First-principles data

Ca2TiIrO6 (P21/c) / DFT-HSE06 / max abs(m) in Ir atomic spheres: 0.49 μB
MnSnCl4 (Pmn21, orthorhombic) / DFT-HSE06 / max abs(m) in Mn atomic spheres: 4.38 μB
MnZrF6·5H2O (C2, monoclinic) / DFT-HSE06 / max abs(m) in Mn atomic spheres: 4.26 μB
Sr3Fe2NbO9 (P-3m1, trigonal) / DFT-HSE06 / max abs(m) in Fe atomic spheres: 3.81 μB
CuMgCoO4 (Imma) / DFT-HSE06 / max abs(m) in Cu atomic spheres: 1.10 μB / max abs(m) in O atomic spheres: 0.28 μB
Tl2InCrCl6 (R-3, rhombohedral) / DFT-HSE06 / max abs(m) in Cr atomic spheres: 2.79 μB
Zr4Co4Ge7 (I4/mmm) / DFT-HSE06 / max abs(m) in Co atomic spheres: 1.14 μB
ZnCoTeO6 (P-31c, trigonal) / DFT-HSE06 / max abs(m) in Co atomic spheres: 0.98 μB
CsNa2HgF6 (C2/m, monoclinic) / DFT-HSE06 / max abs(m) in Hg atomic spheres: 0.36 μB / max abs(m) in F atomic spheres: 0.17 μB
orthorhombic LaTiO3 / DFT-HSE06 / max abs(m) in Ti atomic spheres: 0.65 μB; vs experiment: ordered moment = 0.57 μB (for Ti, at a low temperature, by neutron diffraction, on a powder)
Na3Cd2PdO6 (C2/m, monoclinic) / DFT-HSE06 / max abs(m) in O atomic spheres: 0.33 μB
NaCu2O2 (Pnma) / DFT-HSE06 / max abs(m) in Cu atomic spheres: 0.69 μB / max abs(m) in O atomic spheres: 0.15 μB; vs experiment: ordered moment = 0.56 μB (orthorhombic, powder, for Cu, neutron diffraction)
NiOBr (P4/nmm, tetragonal) / DFT-HSE06 / max abs(m) in Ni atomic spheres: 1.62 μB / max abs(m) in O atomic spheres: 0.12 μB
Li2IrCl6 (R-3, rhombohedral) / DFT-HSE06 / max abs(m) in Ir atomic spheres: 0.61 μB
ZnCoGeO4 (P4122, tetragonal) / DFT-HSE06 / max abs(m) in Co atomic spheres: 2.53 μB
SrLa2Co3O9 (P-1, triclinic) / DFT-HSE06 / max abs(m) in Co atomic spheres: 2.96 μB / max abs(m) in O atomic spheres: 0.17 μB
Cu2ZnAlS4 (I-42m, tetragonal) / DFT-HSE06 / max abs(m) in Cu atomic spheres: 0.23 μB
MnTi2GeO6 (R3, rhombohedral) / DFT-HSE06 / max abs(m) in Mn atomic spheres: 4.21 μB
MnCr3(PO4)6 (P1, triclinic) / DFT-HSE06 / max abs(m) in Mn atomic spheres: 2.60 μB / max abs(m) in Cr atomic spheres: 1.70 μB / max abs(m) in O atomic spheres: 0.10 μB
Ni(NO3)2 (Pmn21, orthorhombic) / DFT-HSE06 / max abs(m) in Ni atomic spheres: 1.71 μB
V2O3F (Cmcm, orthorhombic) / DFT-HSE06 / max abs(m) in V atomic spheres: 1.50 μB
Bi2Fe2Al2O9 (Pbam, orthorhombic) / DFT-HSE06 / max abs(m) in Fe atomic spheres: 3.77 μB / max abs(m) in O atomic spheres: 0.15 μB
SrCa3Mn2O8 (P4mm) / DFT-HSE06 / max abs(m) in Mn atomic spheres: 2.53 μB
Fe2Te4O11 (P21/c, monoclinic) / DFT-HSE06 / max abs(m) in Fe atomic spheres: 4.00 μB / max abs(m) in O atomic spheres: 0.14 μB